TiZrO4 (P-4m2) was studied in TPSS, where its average volume per atom equals 11 A^3/atom.
Cu1 O2 Sc1 (R3m, #160) was studied in SevenNet-l3i5 (machine-learned potential) (remark: without LO-TO splitting), where its highest Γ-point phonon frequency equals 561 cm⁻¹.
Within PET-OMat-S (machine-learned potential), N3 Ti1 Zr2 (C2/m, #12) is found to have an average volume per atom of 11 A^3/atom.
Within GGA-PBEsol, Al1 In3 N4 (R3m, #160) is found to have a mass density of 6.244 g/cc, a mean nearest-neighbour distance of 2.051 Å, a lattice constant a of 3.415 Å, a unit-cell edge length c of 33.77 Å and an avg. NN distance at the N site (4 neighbors) of 2.100 Å.
Cr1 H1 V1 (Cm, #8) (+4.5% biaxial strain in the (001) plane) was studied in LDA, where its near-Fermi-level density of states (DOS, window half-width ≈ 0.2 eV) equals 0.663 states/eV per atom and its average Fermi velocity equals 2.887 10⁵ m/s.
Within LDA, Ga2 O4 Pb1 (Cc, #9) (+1.5% biaxial strain in the (001) plane, other dimensions held) (remark: doubtful) is found to have a m$_e$* of 0.90 m_e.
Within r²SCAN, CuS (F-43m) is found to have an E$_f$ of -0.3 eV per atom. Measurements on CuS (hexagonal, P63/mmc) find a formation enthalpy of -53 kJ/mol.
Within GGA-PBE, A15 Cr$_3$Ir (remark: doubtful) is found to have an average volume per atom of 13 A^3/atom. When it is measured, the volume is 12.85 Å³/atom (diffraction).
Within GGA-PBE, CuPt-ordered Ga$_2$PAs (on the lattice of Al2PAs) is found to have a B$_0$ of 70 GPa.
As2 Ga3 P1 (P3m1, #156) was studied in GGA-PBE, where its average volume per atom equals 23 A^3/atom.
K2 Na1 O9 V3 (Pm, #6) was studied in PBE+U, where its E$_f$ equals -2.3 eV per atom.
ZrRuN (Pmn21) was studied in r²SCAN (remark: doubtful: it includes the strain energy of another functional's geometry), where its E$_f$ equals -0.7 eV per atom.
Within EAM (force field), Mo3 W4 (Fmm2, #42) is found to have a G$_{Hill}$ of 143.1 GPa, a Hill-averaged Young's modulus of 369.4 GPa, a ν$_{VRH}$ of 0.290, a longitudinal acoustic velocity (polycrystalline average) of 5.616 km s⁻¹, an aggregate shear-wave velocity V$_S$ of 3.053 km s⁻¹ and an elastic Debye temperature θ$_D$ of 404.1 K.
Within LDA, Cu1 Mg2 (Fddd, #70) (-1% uniaxial strain along [010]) is found to have a computed energy band gap of 0.0 eV. Experiment gives unstrained Cu1 Mg2 (Fddd) a band gap of 0 eV (metallic, no gap).
Ge3 O12 Pb3 W1 (R3, #146) (+2% biaxial strain in the (0001) plane, other dimensions held) was studied in PET-OMat-S (machine-learned potential), where its energy relative to the unstrained structure equals 2.408 meV per atom and its mean in-plane stress σ$_∥$ (positive = tensile) equals 0.954 GPa.
body-centered cubic Ni was studied in GGA-PBEsol, where its mass density equals 9.307 g/cc, its mean nearest-neighbour distance equals 2.387 Å, its lattice constant a equals 2.756 Å and its avg. NN distance at the Ni site (8 neighbors) equals 2.387 Å. Experiment gives Ni (Im-3m) a = 2.82 Å (film, 3.5 nm, grazing-angle XRD). Experiment gives Ni (cubic, Fm-3m) a density of 8.9 g/cm³ (293 K).
Within LDA, Hf1 O4 Zr1 (P-4m2, #115) (+0.5% biaxial strain in the (001) plane) is found to have a computed minimum vertical band gap of 4.167 eV.
Within GGA-PBE, Al1 As5 Ga2 In2 (R3m, #160) (+2% uniaxial strain along [1-100]) is found to have a lattice constant a of 4.243 Å, a unit-cell edge length c of 51.24 Å, a mass density of 4.868 g/cc, a mean nearest-neighbour distance of 2.526 Å, a smallest first-neighbour distance of arsenic of 2.472 Å and a maximum distance from As to its first-shell neighbors of 2.673 Å.
Within r2SCAN+D3(BJ), Hg4 Se1 Te4 Zn1 (R3m, #160) is found to have an E$_f$ of -0.2 eV per atom.
Within GLLB-SC, LiNbO3-type ZnGeO$_3$ (R3c, #161) (-2% biaxial strain in the (10-10) plane) is found to have a m$_e$* of 0.26 m_e.
Ge1 O4 Sn1 (P6$_3$mc, #186) was studied in r²SCAN, where its m$_e$* equals 0.32 m_e.
Cd1 S2 Zn1 (P3m1, #156) (-1.2% uniaxial strain along [1-100]) was studied in HSE06@PBE, where its computed energy band gap equals 2.4 eV.
Within GGA-PBEsol, O8 Ti1 V3 (P2/m, #10) is found to have a smallest first-neighbour distance of vanadium of 1.880 Å and a maximum distance from V to its first-shell neighbors of 1.962 Å.
Hf2AlC MAX phase (P63/mmc) was studied in r²SCAN (remark: doubtful), where its average volume per atom equals 16 A^3/atom.
Ge1 Hf1 O8 Zr2 (P2/m, #10) was studied in MACE-MPA-0 (machine-learned potential), where its average volume per atom equals 11 A^3/atom.
Ga2AlAs2Sb (P3m1) was studied in GGA-PBEsol, where its E$_f$ equals -0.3 eV per atom.
Within GGA-PBE, In1 Mn1 Ni2 (P4$_2$/mmc, #131) is found to have an E$_f$ of -0.1 eV per atom. Measurements on In1 Mn1 Ni2 (Fm-3m) find a formation enthalpy of -98 kJ/mol (give or take 0.021, by direct reaction calorimetry).
L12 Ni$_3$Mn was studied in GGA-PBEsol, where its lattice constant a equals 3.504 Å, its mass density equals 8.913 g/cc and its mean nearest-neighbour distance equals 2.478 Å. In the lab, Ni3Mn (Pm-3m) shows a = 3.58 Å (cP4).
Within PET-MAD-S 1.6 (machine-learned potential), Se2 Sn3 Te1 (Immm, #71) is found to have an average volume per atom of 29 A^3/atom.
Within LDA, Br1 Lu1 P1 Sn1 (R3m, #160) (+1.5% uniaxial strain along [0001], other dimensions held) is found to have a near-Fermi-level density of states (DOS, window half-width ≈ 0.2 eV) of 0.627 states/eV per atom and an average Fermi velocity of 2.319 10⁵ m/s.
Within GGA-PBEsol, ScIn3N4 (P-43m) is found to have a mass density of 6.093 g/cc, a mean nearest-neighbour distance of 2.119 Å, a lattice constant a of 4.951 Å and an avg. NN distance at the In site (4 neighbors) of 2.162 Å.
Within EAM (force field), Ti2W2CoCu3 (I4mm) (remark: doubtful: it relaxed to a cell whose proportions differ from the given one's by over 8%) is found to have an elastic stiffness coefficient c$_{44}$ of 93.63 GPa.